DFT results

Task: estimate the DFT (PBE) result for CrSBr (I4<sub>1</sub>md, no. 109).
Answer: computed bandgap energy 0.92 eV
Measurements on CrSBr (Pmmn) find an optical gap of 1.37 eV (20 K, exciton resonance from polarised reflectance).

Q: What does r2SCAN+U give for FeRhO<sub>4</sub> (I4<sub>1</sub>md, no. 109)?
A: The computed bandgap energy is 0.00 eV.

Q: What does HSE06+D3 give for MnFe<sub>2</sub>O<sub>2</sub>F<sub>4</sub> (P4<sub>2</sub>/mnm, no. 136)?
A: The computed bandgap energy is 2.35 eV.

Q: What does HSE06 hybrid DFT give for Hg<sub>2</sub>TeI (Cmcm, no. 63)?
A: The computed bandgap energy is 1.67 eV.

Task: estimate the HSEsol result for Tl<sub>2</sub>GeSe<sub>3</sub> (P-1, no. 2).
Answer: computed bandgap energy 1.57 eV
When Tl2GeSe3 (P-1) is measured, the band gap is 1.7 eV (triclinic).

Task: estimate the DFT (PBE) result for SmSI (P2<sub>1</sub>/c, no. 14) (remark: 4f levels left out).
Answer: computed bandgap energy 2.19 eV

Task: estimate the r2SCAN+rVV10 result for SnTe<sub>2</sub>S<sub>6</sub> (R-3, no. 148).
Answer: computed bandgap energy 1.59 eV

Task: estimate the HSE06 hybrid DFT result for Cs<sub>4</sub>PdIBr (I2<sub>1</sub>2<sub>1</sub>2<sub>1</sub>, no. 24).
Answer: computed bandgap energy 1.61 eV

Q: What does DFT (PBE) give for Er<sub>3</sub>Mg<sub>2</sub> (I4/mmm, no. 139) (NM calculation) (remark: 4f levels left out)?
A: The computed bandgap energy is 0.00 eV.

Task: estimate the HSE06 hybrid DFT result for Rb<sub>2</sub>TlInH<sub>4</sub> (Amm2, no. 38).
Answer: computed bandgap energy 1.01 eV

Q: What does r2SCAN meta-GGA give for KNaSiF<sub>6</sub> (Pna2<sub>1</sub>, no. 33)?
A: The computed bandgap energy is 8.11 eV.

Q: What does HSE06 hybrid DFT give for VO<sub>2</sub>F (Cc, no. 9)?
A: The computed bandgap energy is 3.31 eV.